HSE06 predicts that Fe3GaAl2 (space group P4/mmm) (-3.6% biaxial strain in the (001) plane, other dimensions held) has a total magnetic moment per atom of 0.87 μB/atom.
PET-OMat-S (machine-learned potential) predicts that quaternary Heusler MnCoNiSn (space group F-43m) has a volume of 13.7 Å³ per atom.
r2SCAN predicts that Sc2Co3Ga (space group R-3m) (at 2.5 GPa) has a volume of 13.6 Å³ per atom.
r2SCAN gives ZnIn₂SeS₃ (space group Cm) a lowest ω_opt(Γ) (< 0 if imaginary) of 74.08 cm^-1, a relative permittivity εr (electronic contribution, averaged over directions) of 5.805 and a long-wavelength index of refraction (isotropic average) of 2.409.
r²SCAN-L predicts that ZrTiNi₂Ge₄ (space group P4mm) (at 10 GPa) has a theoretical VBM–CBM gap of 0.00 eV.
HSE06 predicts that AgAu2TeSe3I (space group Cm) has a theoretical VBM–CBM gap of 1.46 eV.
r2SCAN predicts that Sr₂WMoO₈ (space group I4̄) (remark: doubtful) has an electron effective mass of 3.20 mₑ.
PET-MAD-S 1.6 (machine-learned potential) predicts that ScPtSn (space group P6₃mc) has a Hill-averaged shear modulus GH of 36.96 GPa, an isotropic Young's modulus in the Voigt–Reuss–Hill (VRH) scheme of 98.39 GPa, a C11 of 187.8 GPa, a C12 of 119.5 GPa, a C13 of 69.03 GPa and a C33 of 88.88 GPa.
r²SCAN+SOC gives RhZn₂Ga (space group P6₃/mmc) a theoretical VBM–CBM gap of 0.00 eV.
LDA predicts that CrMn₂Ni (space group Fm3̄m) (remark: doubtful) has a lowest ω_opt(Γ) (< 0 if imaginary) of 232.0 cm^-1.
r2SCAN gives zinc-blende CdS (space group F4̄3m) a theoretical VBM–CBM gap of 1.54 eV. Measurements on it find a band gap of 2.5 eV.
HSE06 gives Zn₄S₂SeTe (space group Pm) (+0.8% uniaxial strain along [100]) a theoretical VBM–CBM gap of 1.93 eV.